Simulation summary

Task: estimate the GW (G0W0@PBE) result for tetragonal CdSnO2 (No. 99).
Answer: calculated E_gap 0.94 eV

Task: estimate the PBEsol result for rhombohedral Sn2Si3 (No. 166).
Answer: calculated E_gap 0.00 eV

Task: estimate the revTPSS result for tetragonal SrAl2HfO6 (No. 123).
Answer: calculated E_gap 2.15 eV

Task: estimate the LDA result for RuPBr (P-6m2) (at 1.5 GPa).
Answer: calculated E_gap 0.00 eV

Q: What does PBE+D3(BJ) give for cubic Ag2Se (No. 225) (+2.4% biaxial (001) strain at constant perpendicular cell length)?
A: The calculated E_gap is 0.00 eV.
Experimentally, unstrained Ag2Se (orthorhombic, P212121) has a band gap of 0.15 eV.

Q: What does HSE06@PBE give for tetragonal NaBiSSe (No. 109) (-0.5% (110) biaxial strain) (remark: doubtful: the k-points may have missed a band edge, or a crossing of bands)?
A: The calculated E_gap is 1.05 eV.

Task: estimate the TASK result for defect chalcopyrite CdAl2Se4 (No. 82) (+1.6% (001) biaxial strain).
Answer: calculated E_gap 3.59 eV
As measured, unstrained CdAl2Se4 (I-4) has a band gap of 3.08 eV (13 K, optical energy gap).

Task: estimate the HSEsol result for tetragonal Sr2SnZrO6 (No. 123) (at 12 GPa).
Answer: calculated E_gap 6.14 eV

Task: estimate the rSCAN result for fcc Ac.
Answer: calculated E_gap 0.00 eV

Task: estimate the GW (G0W0@PBE) result for zinc-blende AlSb (-3.6% biaxial (001) strain at constant perpendicular cell length).
Answer: calculated E_gap 1.51 eV
In experiments on unstrained AlSb (zincblende, F-43m), the band gap is 1.58 eV (300 K).

Q: What does LDA give for orthorhombic Cd3PBi (No. 67)?
A: The calculated E_gap is 0.00 eV.

Q: What does r2SCANh give for Hg2SSe (P3m1) (remark: doubtful: the k-mesh, or the interpolation on it, may be too coarse)?
A: The calculated E_gap is 0.25 eV.

Q: What does PBE+D3(BJ) give for monoclinic SnSSe (No. 8) (under uniaxial strain of +1% in the [010] direction)?
A: The calculated E_gap is 0.66 eV.
When SnSSe (alloy, P-3m1) is measured, the band gap is 1.59 eV (nanostructure, diffuse reflectance).

Q: What does AM05 give for trigonal Te (No. 152) (at 4 GPa)?
A: The calculated E_gap is 0.00 eV.
When Te (P3221) at ambient pressure is measured, the band gap is 0.33 eV.

Task: estimate the PBE result for Ag3Cu3SnBi (Pmm2).
Answer: calculated E_gap 0.00 eV

Task: estimate the HSE06 result for Sn2SSe (Pmn21) (+3% biaxial strain in the (010) plane, other dimensions held).
Answer: calculated E_gap 1.44 eV

Q: What does PBE give for GeScInS4 (R3m)?
A: The calculated E_gap is 0.27 eV.

Task: estimate the PBE0@PBE result for SiC (P3m1) (-0.75% biaxial strain in the (0001) plane).
Answer: calculated E_gap 3.26 eV
In experiments on unstrained SiC (hexagonal, P63mc), the band gap is 2.86 eV (single crystal, 300 K, indirect, optical absorption).

Task: estimate the HSE06 result for orthorhombic LuAlZrO5 (No. 38) (at 6 GPa).
Answer: calculated E_gap 5.31 eV

Q: What does PBE give for Ag2YPS4 (C2/m)?
A: The calculated E_gap is 0.00 eV.

Q: What does HSE06@PBE give for cubic Cs2Te (No. 225)?
A: The calculated E_gap is 2.65 eV.
Experimentally, Cs2Te (Pnma) has a band gap of 3.3 eV.

Q: What does GW (G0W0@PBE) give for YScInN3 (P3m1) (-3% uniaxial strain along [0001], other dimensions held)?
A: The calculated E_gap is 2.00 eV.

Q: What does r²SCAN give for calcite-type GaBO3 (No. 167)?
A: The calculated E_gap is 4.98 eV.

Q: What does HSE06@PBE give for hexagonal SiAs2O7 (No. 176)?
A: The calculated E_gap is 5.12 eV.

Task: estimate the optB88-vdW result for CdZnCl4 (C2/m) (+1.2% biaxial strain in the (100) plane).
Answer: calculated E_gap 3.60 eV

Task: estimate the PBEsol result for trigonal Cd3BeS3Se (No. 156) (remark: doubtful).
Answer: calculated E_gap 0.95 eV

Task: estimate the r²SCAN result for monoclinic KFeSe2 (No. 15).
Answer: calculated E_gap 1.09 eV

Q: What does PBE give for SrMg2As2 (P-3m1)?
A: The calculated E_gap is 1.43 eV.

Task: estimate the PBEsol result for orthorhombic Hf2NbTa2C5 (No. 44) (under +2.25% shear between [100] and [001]).
Answer: calculated E_gap 0.00 eV

Task: estimate the PBE+D3(BJ) result for orthorhombic CdHgTe2 (No. 31) (remark: doubtful: so small a gap may close between the k-points).
Answer: calculated E_gap 0.04 eV

Q: What does GLLB-SC give for gamma-Mg2GeO4 (+2% biaxial (110) strain at constant perpendicular cell length)?
A: The calculated E_gap is 5.65 eV.
Measurements on Mg2GeO4 (spinel, Fd-3m) find an optical gap of 5.1 eV (film, spectroscopic ellipsometry).

Task: estimate the HSE06@PBE result for monoclinic Ge8SSe7 (No. 8).
Answer: calculated E_gap 1.23 eV